DFT results

| compound | symmetry | case | method | remark | V/N [Å³/atom] | experiment |
|---|---|---|---|---|---|---|
| RbLaIn<sub>2</sub>Cl<sub>6</sub> | R3 | (10-10) in-plane biaxial strain of +0.8% | r2SCAN+rVV10+SOC | - | 33 | - |
| ordered In<sub>0.75</sub>Al<sub>0.25</sub>As | R3m | +2.4% uniaxial deformation along [11-20] | r2SCAN+D4 | - | 27 | - |
| HfAuGa | F-43m | +3% biaxial strain in the (001) plane | TM | - | 20 | - |
| MgZnGe<sub>2</sub>As<sub>4</sub> | I-4 | - | WC | - | 24 | - |
| Rb<sub>2</sub>LiIrO<sub>6</sub> | Fm-3m | - | vdW-DF-cx | - | 14 | - |
| TiSn2O6 | P-31m | - | rigid-ion Morse (force field) | - | 11 | - |
| SiCN2 | Pmn21 | - | r2SCAN+D3(BJ) | - | 9 | - |
| Mg<sub>2</sub>Hg<sub>2</sub>Se<sub>3</sub>Te | R3m | (11-20) in-plane biaxial strain of +2% | r2SCAN meta-GGA | - | 30 | - |
| marcasite-type ruthenium dinitride | - | - | SCAN+rVV10 | - | 9 | - |
| Co2AlGe2 | P-3m1 | -1% biaxial strain in the (0001) plane | vdW-DF2 | - | 15 | - |
| NiAs-type aluminium arsenide | - | - | rSCAN | - | 18 | AlAs (F-43m): volume = 22.67 Å³/atom (diffraction) |
| Zr<sub>2</sub>NbAuN | P4/mmm | - | r2SCAN meta-GGA | - | 17 | - |
| GaAl2As3 | I-4m2 | - | GFN1-xTB (tight binding) | - | 22 | - |
| SrAg6F8 | R-3 | - | r2SCAN meta-GGA | doubtful: it relaxed to a cell whose proportions differ from the given one's by over 8% | 16 | - |
| Cs<sub>2</sub>YSbTe<sub>4</sub> | P2/m | - | PET-OMat-S (machine-learned potential) | - | 41 | - |
| rocksalt strontium monoxide | Fm-3m | -0.8% uniaxial deformation along [111] | rigid-ion Morse (force field) | - | 17 | unstrained SrO (Fm-3m): volume = 14.99 Å³/atom (diffraction) |
| Sc<sub>2</sub>SnN<sub>3</sub> | Immm | - | r2SCAN+SOC | - | 12 | - |
| Y<sub>3</sub>ScO | Pm-3m | - | PET-OMAD-S (machine-learned potential) | - | 22 | - |
| HgBe<sub>3</sub>S<sub>3</sub>Se | R3m | -1% uniaxial deformation along [11-20] | vdW-DF2 | - | 19 | - |
| Ge<sub>7</sub>C | Amm2 | (001) in-plane biaxial strain of -1.6% | DFT (PBEsol) | - | 20 | - |
| Ba2Ag2Al | Immm | - | rVV10 | - | 31 | - |
| Sc2S3 | Fddd | - | PET-OMAD-S (machine-learned potential) | - | 21 | - |
| Sn<sub>2</sub>SiGeO<sub>8</sub> | I-4m2 | - | DFT (PBEsol) | - | 11 | - |
| Ac2Lu2Te5S | Cm | - | r2SCAN meta-GGA | - | 33 | - |